DFT results

| Crystal | Symmetry | System | Functional | Volume per atom [A^3/atom] | experiment |
|---|---|---|---|---|---|
| Te4As3PSe2 | Cm, no. 8 | - | rVV10 | 27.6 | - |
| Cs2K3NaH4F2 | C2, no. 5 | under biaxial strain of +1.5% in the (001) plane | r²SCAN+SOC | 23.7 | - |
| ScRhNiZn | F-43m, no. 216 | - | LAK | 14.9 | - |
| Pt | Fm-3m | -0.5% biaxial strain in the (110) plane | PET-OMAD-S (machine-learned potential) | 15.0 | unstrained Pt (Fm-3m): volume 15.09 Å³/atom (diffraction) |
| HfV5W2 | I4/mmm, no. 139 | - | PET-MAD-S 1.6 (machine-learned potential) | 15.0 | - |
| ZrPt2S2Se4 | Cm, no. 8 | - | PET-OMAD-S+D3(BJ) (machine-learned potential) | 19.2 | - |
| ordered Sn0.25Si0.75 | P-6m2, no. 187 | - | optPBE-vdW | 24.2 | - |
| GeC7 | P-43m | - | GFN1-xTB (tight binding) | 7.1 | - |